| Formula | Space group | System | Functional | Remark | Result | observed |
|---|---|---|---|---|---|---|
| ordered W0.875Mo0.125N | No. 3 | V_W[0] (site 3 of 4), 32 atoms per supercell, pure elements as reference | optB88-vdW | doubtful: it includes the strain energy of another functional's geometry | formation enthalpy -2.42 eV | - |
| AlGa3P3As | No. 25 | Ga_As[0] (next to 4 Al), calculated in a cell of 32 atoms | DFT (r2SCAN) | - | mean outward relaxation of the nearest neighbours around the defect 0.062 Å; maximum host-atom displacement Δr_max 0.125 Å | - |
| IrW2Ta2 | No. 139 | - | HSEsol+SOC | - | computed energy band gap 0.00 eV | - |
| GaAl3N4 | I-42m | neutral Al vacancy (site 1 of 2), 40-atom cell | optB86b-vdW | - | computed max. energy gap near E_F 2.655 eV; computed energy separation between the highest filled and lowest empty states 0.747 eV | GaAl3N4 (alloy, P63mc): band gap = 5.2 eV (film, doped, 295 K, photoluminescence) |
| Ti2Zr2MoC5 | R3m | neutral C vacancy (site 3 of 5), 40-atom cell, from the pure elements | hybrid DFT (HSE06) | doubtful: it includes the strain energy of another functional's geometry | formation enthalpy 1.01 eV | - |
| Ti3InN | C2/m | (100) surface, 13.3 Å film | DFT (PBEsol) | - | electronic density of states near the Fermi level (within about 0.2 eV) 0.861 states/eV per atom | - |
| AlPtCaBa | No. 160 | La_Ba, 1/7 substitution | DFT (r2SCAN) | - | energy of substitution -0.19 eV | - |
| Cu2Pt9Fe | No. 123 | V_Pt[0] (site 1 of 4), 48 atoms per supercell, pure elements as reference | DFT (PBEsol) | not the ground state | formation enthalpy 1.54 eV | - |
| WAlLaO6 | No. 149 | - | DFT (PBEsol) | - | computed energy band gap 3.10 eV | - |
| YAuSi | Pnma | - | SevenNet-0 (machine-learned potential) | - | arithmetic mean of the Voigt and Reuss shear moduli 21.83 GPa; polycrystalline Young's modulus (Hill) 60.93 GPa; ν_VRH 0.395; polycrystalline longitudinal sound velocity 3.825 km s⁻¹; shear sound speed (polycrystalline) 1.592 km s⁻¹; elastic Debye temperature θ_D 197.0 K | - |
| In4GaAs4Sb | I-4m2 | (100) surface, 6.5 Å film | hybrid DFT (HSE06) | - | computed lowest direct bandgap 0.969 eV | - |
| In3Hg2Ag3Se8 | No. 81 | - | PET-MAD-S 1.6 (machine-learned potential) | - | ω_max(Γ) of the simulation cell 209.9 cm^-1 | - |
| AlMn5Nb4 | No. 123 | V_Mn[0] (next to 6 Mn and 8 Nb), calculated in a cell of 40 atoms | DFT (r2SCAN) | doubtful | M_tot per cell 23.67 Bohr magnetons | - |
| Hg2Zn2Se3Te | R3m | neutral Zn vacancy (site 1 of 2), 32-atom cell, from the pure elements | r²SCAN+D4 | doubtful: it includes the strain energy of another functional's geometry | formation enthalpy 2.58 eV | - |
| GeSiO4 | P21/c | - | HSE06@PBE | - | computed energy band gap 5.10 eV | - |
| CdO | Fm-3m | Te substituting for Cd, 25% Te | hybrid DFT (HSE06) | - | electronic density of states near the Fermi level (within about 0.4 eV) 0.272 states/eV per atom | - |
| GaZr4C | No. 124 | - | MACE-MPA-0 (machine-learned potential) | - | elastic stiffness constant C44 55.44 GPa; ω_max(Γ) of the simulation cell 353.5 cm^-1; ν_VRH 0.347; polycrystalline longitudinal sound velocity 4.860 km s⁻¹; shear sound speed (polycrystalline) 2.354 km s⁻¹; elastic Debye temperature θ_D 301.7 K | - |
| Cd2ZnBe3Se3Te3 (10-10) surface | No. 157 | slab thickness = 6.1 Å | revTPSS | - | electron affinity χ 3.50 eV | - |
| HfTlS2F (010) surface | No. 11 | slab thickness = 3.6 Å | DFT (PBEsol) | - | electron affinity χ 4.18 eV | - |
| UCe3B3C5 | No. 25 | - | SevenNet-0 (machine-learned potential) | - | formation energy per atom -0.40 eV per atom | - |
| Np2Pt2In | P4/mbm | (100) surface, 7.6 Å film | hybrid DFT (HSE06) | not the ground state | electronic density of states near the Fermi level (within about 0.2 eV) 0.455 states/eV per atom; spin polarisation of the electronic states near the Fermi level 36.17 %; largest local spin magnetic moment μ_spin 3.777 Bohr magnetons | - |
| Ni6PtCo2Fe3 | No. 156 | - | MACE-MPA-0 (machine-learned potential) | - | incompressibility 181 GPa | - |
| TaWSSe3 | Cm | Nb substituting for Ta (next to 1 S and 5 Se), 1 in 4 | rVV10 | - | unit-cell parameter a 26.48 Å; lattice parameter b 3.392 Å; lattice parameter c 5.878 Å; mean distance between the dopant and its 6 nearest neighbours 2.599 Å; change in cell volume per atom -0.016 % | - |
| Ga8TeSe6S | No. 156 | V_Se[0] (site 5 of 6), calculated in a cell of 48 atoms | HSE06+D3(BJ) | - | computed max. energy gap near E_F 0.780 eV; computed energy separation between the highest filled and lowest empty states 0.780 eV | - |